{"compound": "SnSi4C5", "space_group": "P3m1, no. 156", "system": "P = 6 GPa", "method": "PET-OMAD-S (machine-learned potential)", "atomic volume [A^3/atom]": 11.1}
{"compound": "wurtzite cadmium(II) oxide", "space_group": "P63mc, no. 186", "system": "(11-20)-plane biaxial strain: +2%", "method": "PET-OMat-S (machine-learned potential)", "atomic volume [A^3/atom]": 17.3, "lab value": "unstrained CdO (Fm-3m): volume 12.95 Å³/atom (diffraction)"}
{"compound": "FeIrPtNi", "space_group": "P2/m, no. 10", "method": "DFT-LDA", "remark": "not the ground state", "atomic volume [A^3/atom]": 12.7}
{"compound": "VS2", "space_group": "P-3m1", "method": "DFT-LDA", "atomic volume [A^3/atom]": 15.6}
{"compound": "HfMoTi2O8", "space_group": "Cmm2, no. 35", "method": "DFT (PBEsol)", "atomic volume [A^3/atom]": 11.1}
{"compound": "Cs2LiInCl4", "space_group": "P4mm, no. 99", "method": "PET-OMat-S (machine-learned potential)", "atomic volume [A^3/atom]": 37.4}
{"compound": "Mg2ZnO3", "space_group": "Immm", "method": "SevenNet-l3i5 (machine-learned potential)", "atomic volume [A^3/atom]": 9.8}
{"compound": "TaNb3P4", "space_group": "P1, no. 1", "system": "atomic ordering with Cm symmetry", "method": "PET-OMat-S (machine-learned potential)", "atomic volume [A^3/atom]": 16.1}
{"compound": "Zr9Co2P4", "space_group": "P4/mbm, no. 127", "method": "DFT (PBE)", "atomic volume [A^3/atom]": 17.8}
{"compound": "MgHgS2", "space_group": "R3m", "method": "DFT (PBE)", "atomic volume [A^3/atom]": 24.9}
{"compound": "La-123", "space_group": "Pmmm, no. 47", "method": "MACE-MPA-0 (machine-learned potential)", "atomic volume [A^3/atom]": 14.3}
{"compound": "Ti2V2Si3Pd", "space_group": "Pm, no. 6", "method": "r2SCAN meta-GGA", "atomic volume [A^3/atom]": 14.6}